| formula | symmetry | system | theory | remark | result | expt. |
|---|---|---|---|---|---|---|
| Cr1 Mo1 N4 V2 | P3m1, #156 | P3m1-type order, 4% pairs of dissimilar atoms | DFT-PBEsol | - | mean atomic volume 8.6 Å³ per atom | - |
| orthorhombic tungstic oxide | Pbcn, #60 | P = 8 GPa | DFT-HSE06 | - | calculated direct gap Eg,dir 2.967 eV | WO3 (P21/c) at ambient pressure: smallest direct gap = 3.5 eV (direct optical gap, photoelectrochemical) |
| Mn1 Sb4 | Fmmm, #69 | - | MACE-MPA-0 (machine-learned potential) | doubtful | mean atomic volume 27.6 Å³ per atom | - |
| CrPt6Sn | P4/mmm | - | PBEsol+DMFT | - | calculated band-gap energy 0.00 eV | - |
| Pd2 Si4 Zr3 | C2/m, #12 | - | r2SCAN-L | - | mean atomic volume 16.7 Å³ per atom | - |
| Au2 Nb1 | P6/mmm, #191 | biaxially strained by -4.5% in the (11-20) plane | DFT-HSE06 | - | calculated band-gap energy 0.00 eV | - |
| InGaAl6As8 | Cm | - | optPBE-vdW | - | electron band mass 0.11 m0 | - |
| Br2 H4 O2 Sr1 | C2/m, #12 | - | DD-RSH-CAM | - | calculated direct gap Eg,dir 8.457 eV | - |
| Ni2Cu5 | R-3m | - | PET-OMat-S (machine-learned potential) | - | elastic stiffness coefficient c44 49.48 GPa; Poisson's ratio from the Hill-averaged bulk and shear moduli 0.329; longitudinal wave velocity of the polycrystalline aggregate 5.155 km s⁻¹; transverse elastic wave velocity in the polycrystal 2.601 km s⁻¹; elastic-constant Debye temperature TD 385.1 K | - |
| Ag2 Ba2 Hf1 S5 | C2/m, #12 | - | DFT-HSE06 | - | calculated band-gap energy 1.26 eV | - |
| Co1 Ga1 Ge1 | P4/nmm, #129 | biaxially strained by -2.4% in the (001) plane | rMS-RPBEl | - | mean density of states in a window of roughly ±0.2 eV centred on EF 0.352 states/eV per atom; spin polarization around the Fermi energy 41.17 %; maximum local spin moment 0.506 μ_B | - |
| Hf2 V1 W3 | P4/mmm, #123 | - | MACE-MPA-0 (machine-learned potential) | - | mean atomic volume 17.5 Å³ per atom | - |
| Co2 Ni3 Pt2 | Cm, #8 | - | DFT-r2SCAN | - | formation energy -0.10 eV atom⁻¹ | - |
| Co6 Ir1 Pt5 | Cmmm, #65 | - | N12 | - | net magnetization 1.09 μ_B/atom | - |
| As1 C2 Mn4 Ni1 | P-6m2, #187 | - | DFT-r2SCAN | - | formation energy -0.03 eV atom⁻¹ | - |
| Ta4Pd | I4/m | at 7.5 GPa | DFT-PBEsol | - | mean atomic volume 16.5 Å³ per atom | - |
| LiScBi2O6 | R3 | - | SevenNet-0 (machine-learned potential) | without LO-TO splitting | highest phonon wavenumber at q = 0 (without LO–TO splitting) 514 1/cm | - |
| As2 Ca3 Hg3 Sb1 | P-62m, #189 | - | DFT-HSE06 | doubtful: it includes the strain energy of another functional's geometry | formation energy -0.65 eV atom⁻¹ | - |
| thallium hexafluoroantimonate | R-3m, #166 | C2/m starting geometry | DFT (LDA) | - | elastic stiffness coefficient c33 68.22 GPa; elastic stiffness coefficient c44 4.39 GPa; energy relative to the R-3m phase 0.00 meV atom⁻¹; Poisson's ratio from the Hill-averaged bulk and shear moduli 0.362; longitudinal wave velocity of the polycrystalline aggregate 2.906 km s⁻¹; transverse elastic wave velocity in the polycrystal 1.353 km s⁻¹ | - |
| Co2 Cr1 Ni9 | P4/mmm, #123 | - | MGGAC | - | mean density of states in a window of roughly ±0.4 eV centred on EF 0.984 states/eV per atom; spin polarization around the Fermi energy -41.16 %; maximum local spin moment 2.573 μ_B | - |
| molybdenum(VI) tetrachloride oxide | I4, #79 | - | rev-vdW-DF2 | - | compression modulus 15 GPa | - |
| Co2 Er1 Zr1 | Fm-3m, #225 | biaxially strained by +1.5% in the (110) plane | PBEsol+DMFT | - | largest long-lived d-shell local moment in the paramagnetic state 0.401 μ_B; max. instantaneous d moment 1.474 μ_B; quasi-particle mass in units of the bare band mass 1.669 | - |
| Hf2ZrTiN4 | Pmmm | - | MS1 | - | mean atomic volume 11.2 Å³ per atom | - |
| SrTa2As2O11 | Cm | - | DFT-HSE06 | - | mass per unit volume 5.429 g cm⁻³; mean nearest-neighbour distance 1.793 Å; a 9.231 Å; cell parameter along the b axis 5.445 Å; c 9.891 Å; conventional unit cell angle β 107.4 deg | - |
| Ge1 Hf1 Pt1 | Pnma, #62 | biaxially strained by +1.5% in the (010) plane | vdW-DF3-opt1 | - | ΔE vs. the undeformed cell 6.529 meV atom⁻¹; ⟨σ∥⟩ (tension positive) 4.092 GPa | - |
| lithium ytterbium oxide | I41/amd, #141 | - | DFT-PBEsol | doubtful | hole effective mass (harmonic mean over directions) 0.853 m0 | - |
| Al2 Co1 Hf2 Ir2 Ni1 | P-4m2, #115 | uniaxially strained by -1% along [100] | DFT-r2SCAN | - | c 6.241 Å; mass per unit volume 12.86 g cm⁻³; mean nearest-neighbour distance 2.663 Å; shortest Ni–neighbor distance in the first coordination shell 2.667 Å; distance from Ni to its farthest first-shell neighbor 2.699 Å; mean lateral strain ε_lat 0.331 % | - |
| Ag1 F6 Na1 Zn2 | P4/mmm, #123 | - | SG4 | - | hole effective mass (harmonic mean over directions) 1.190 m0 | - |
| WTl2OF5 | I4mm | - | SOGGA11 | doubtful: the average over energy may be far from the value at the Fermi level itself, and can even change the other way | mean density of states in a window of roughly ±0.2 eV centred on EF 0.618 states/eV per atom | - |
| Ba4 Cl10 Sn1 | I4/m, #87 | - | M06-SX | - | calculated direct gap Eg,dir 5.443 eV | - |
| Co4 Ir2 Mo1 Ta1 | Cmmm, #65 | - | DFT-PBEsol | - | mean atomic volume 12.5 Å³ per atom | - |
| La1 Mn7 O12 | Im-3, #204 | P = 8 GPa | DFT-HSE06 | - | maximum local spin moment 3.928 μ_B | La1 Mn7 O12 (monoclinic quadruple perovskite I2/m, C2/m) at ambient pressure: ordered moment = 3.86 μB (for Mn, 1.5 K, neutron powder diffraction) |